First-principles data

- Ti12SnSb3 in Pmmm: r²SCAN enthalpy of formation -0.42 eV/atom
- cubic Fe-Ir compound FeIr3 in #221: r²SCAN enthalpy of formation -0.08 eV/atom
- trigonal tantalum aluminum germanide (TaAlGe) in #153: r²SCAN enthalpy of formation -0.26 eV/atom
- hexagonal scandium silicide (Sc5Si3) in #193: r2SCAN+rVV10 enthalpy of formation -0.83 eV/atom; vs experiment: formation enthalpy = -0.9316 eV/atom (solute-solvent drop calorimetry at 1473 K)
- trigonal sodium platinum selenide (NaPt2Se3) in #164: r2SCAN+rVV10 enthalpy of formation -0.64 eV/atom
- trigonal magnesium molybdenum oxide (Mg4Mo2O9) in #165: r2SCAN+rVV10 enthalpy of formation -2.59 eV/atom
- hexagonal strontium nickel germanide (SrNi2Ge) in #194: GGA-PBEsol enthalpy of formation -0.43 eV/atom
- rhombohedral titanium aluminum carbide (TiAl8C7) in #166: HSE enthalpy of formation -0.23 eV/atom
- trigonal InSiSb in #164: r2SCAN+rVV10 enthalpy of formation 0.10 eV/atom
- trigonal Li-Mg-Zn compound Li2Mg4Zn3 in #164: r²SCAN enthalpy of formation -0.12 eV/atom
- lanarkite-type dilead molybdate: r2SCAN+rVV10 enthalpy of formation -1.82 eV/atom; vs experiment: formation enthalpy = -1274 kJ/mol (298.15 K, solution calorimetry)
- Sc3BO6 in Cmc21: r2SCAN+rVV10 enthalpy of formation -3.57 eV/atom